{"compound": "Ti2V2C3", "space_group": "R3m", "method": "WC", "mean atomic volume [Å³ per atom]": 10.5}
{"compound": "ordered KBr₀.₅I₀.₅", "space_group": "P4/mmm", "method": "HSE", "mean atomic volume [Å³ per atom]": 41.7}
{"compound": "CuNi₂Co₃", "space_group": "C2/m", "method": "GGA-PBEsol", "mean atomic volume [Å³ per atom]": 10.5}
{"compound": "GaNiTa", "space_group": "P6̄2m", "system": "(0001) plane strained biaxially by +2%", "method": "r²SCAN", "mean atomic volume [Å³ per atom]": 14.3}
{"compound": "YNa₂KCl₆", "space_group": "R3", "system": "(0001) plane strained biaxially by -1.5%", "method": "GGA-PBEsol", "mean atomic volume [Å³ per atom]": 27.2}
{"compound": "In4P2BiSb", "space_group": "Pmm2", "method": "MACE-MPA-0+D3(BJ) (machine-learned potential)", "mean atomic volume [Å³ per atom]": 31.0}
{"compound": "MnGe", "space_group": "P2₁3", "method": "GGA-PBEsol", "mean atomic volume [Å³ per atom]": 12.8}
{"compound": "Ga₂Cr₂Y", "space_group": "I4/mmm", "method": "MACE-MPA-0 (machine-learned potential)", "mean atomic volume [Å³ per atom]": 18.0}
{"compound": "CCl3F3Si", "space_group": "C2/m", "system": "at 3 GPa", "method": "r²SCAN+rVV10", "mean atomic volume [Å³ per atom]": 17.1, "experiment": "CCl3F3Si (C2/m) at ambient pressure: volume = 21.24 Å³/atom (diffraction)"}
{"compound": "Ru₃Ti₃Si₂Ge", "space_group": "P6̄", "method": "r²SCAN", "mean atomic volume [Å³ per atom]": 14.4}
{"compound": "VInO₄-V", "system": "(001) plane strained biaxially by +2.4%", "method": "PET-OMAD-S (machine-learned potential)", "mean atomic volume [Å³ per atom]": 11.3, "experiment": "unstrained VInO4 (Cmcm): volume = 13.53 Å³/atom (diffraction)"}
{"compound": "ZnLu₂Si", "space_group": "P4/mmm", "method": "SevenNet-0 (machine-learned potential)", "mean atomic volume [Å³ per atom]": 20.2}